At the OFR2 level, Al incorporated on the Si sublattice (4-fold site) in La₂Au₄GaSi₃ in #21 (1 in every 9 substituted) shows a density of states within about 0.4 eV of the Fermi level of 0.348 states/eV per atom.

At the DFT (PBEsol) level, neutral antisite Ni on the Sc sublattice in ScPd₂Ni in #123 (32 atoms per supercell) shows a mean outward shift of the defect site's first shell of neighbours of -0.064 Å and a largest shift of a host atom of 0.090 Å.

According to r2SCAN+rVV10, a neutral Mo vacancy in MoCuAl2 in Cmmm (32-atom cell, from the pure elements) has a formation energy of 1.37 eV.

At the DFT (PBEsol) level, Cu₅GaAl₂ (100) in #139 (8.4-Å-thick slab) shows a surface energy of 1.24 J/m2.

According to B3LYP, Be incorporated on the Pd sublattice in PdSe₂ in #205 (1 in every 8 substituted) (remark: doubtful) has a computed widest gap near the Fermi level of 0.453 eV and a computed gap between filled and empty levels of 0.453 eV. Measurements on undoped PdSe2 (layered pentagonal, Pbca) find a band gap of 0.5 eV (optical transmission and reflection).

According to r2SCAN meta-GGA, SrIn₂SnO₆ in #146 has a lattice constant a of 5.619 Å and a lattice constant c of 14.90 Å.

According to BEEF-vdW, a neutral Te vacancy (next to 1 Hf and 2 Zr) in Hf3ZrS5Te3 in Pm (24-atom cell) (remark: doubtful: the moment doesn't fit the electron count, so bands are partly filled on this k-mesh) has a net spin moment of the cell of 1.711 μB and a largest spin moment on one atom of 0.320 μB.

According to HISS, LaPdAgSn₂ (100) in #129 (4.6-Å-thick slab) has a computed band gap of 0.00 eV.